crystal; space group; system; experiment; theory; volume [Å³/atom]
InGa2As3; Pm; Pm order with 50% unlike pairs; -; PET-MAD-S 1.6 (machine-learned potential); 25
PtRhAl2; P4/mmm; at 12 GPa; -; PET-OMat-S (machine-learned potential); 13
orthorhombic Rh3Ru2V3; Pbam; -; -; PBE; 14
cubic ErHF; F-43m; at 12 GPa; -; MACE-MPA-0 (machine-learned potential); 11
CdTe; -; -; volume 34.01 Å³/atom (diffraction); PBEsol+D3(BJ); 33
cubic PbF2; Fm-3m; -; volume 17.46 Å³/atom (diffraction); r2SCAN; 17
orthorhombic Ti3SrSn2O9; Cmmm; at 4 GPa; -; PET-MAD-S 1.6 (machine-learned potential); 12
nitratine (NaNO3); R-3c; -; volume 12.48 Å³/atom (293 K, diffraction); PBE; 13
tetragonal HfAl2SrO6; I-42m; -; -; r2SCAN; 10
rhombohedral ordered AlP0.5As0.5; R3m; biaxial ε∥ = +2.4%, (0001) plane; -; r2SCAN; 23
monoclinic ordered Ge0.5Si0.5O2; C2; biaxial ε∥ = +0.8%, (001) plane; -; rigid-ion Morse (force field); 18
tetragonal PtCo2Ir; I-4m2; -; -; PBEsol; 13